Compound & Space group & Case & Theory & Remark & Result & lab value \\
\hline
ilmenite-type TiMnO3 & - & - & DFT-PBEsol & not the ground state & net moment 1.0 μB per atom & - \\
K3 Rb3 S2 Se3 Te1 & R3 & -0.75% uniaxial strain along [1-100] & PET-OMat-S (machine-learned potential) & - & lowest optical phonon at the zone centre (negative if imaginary) 35.76 cm⁻¹ & - \\
Cl4 La4 S1 Se3 & Pm & +2.4% biaxial strain in the (001) plane, other dimensions held & DFT-r2SCAN & - & energy relative to the unstrained cell 12.39 meV/atom; mean in-plane stress, positive in tension 3.043 GPa & - \\
thortveitite-type Mn2As2O7 & - & - & optB86b-vdW & not the ground state & net moment 0.9 μB per atom & - \\
ordered SrLuCuSe1.5S1.5 & Cm & - & DFT-r2SCAN & without LO-TO splitting & top optical phonon 287 cm⁻¹ & - \\
F2 Lu1 O6 Sc1 Se2 & Pm & - & DFT-r2SCAN & - & energy of formation -2.5 eV per atom & - \\
Al2 In1 Zn2 & I4/mmm & - & vdW-DF-cx & - & volume 18 Å³ per atom & - \\
ScGaAu2O6 & P2/m & - & DFT-HSE06 & - & calculated band gap 2.6 eV & - \\
YPdGa2 & R-3m & - & WC & - & energy of formation -0.7 eV per atom & - \\
ordered W1.5Mo0.5Ru & P4/mmm & - & HSE12s & without LO-TO splitting & top optical phonon 257 cm⁻¹ & - \\
rock-salt TaC & Fm-3m & +1.5% shear strain between [001] and [110] & DFT-r2SCAN & doubtful & electron-phonon coupling constant λ 0.982; electrons' mean free path at 300 K 3.612 nm & unstrained TaC (rock salt, Fm-3m): electron–phonon coupling constant 0.65 (powder, by McMillan's formula, specific heat and Tc with McMillan formula) \\
SrMg2As2O8 & R-3 & - & DFT-PBEsol & without LO-TO splitting & top optical phonon 887 cm⁻¹ & - \\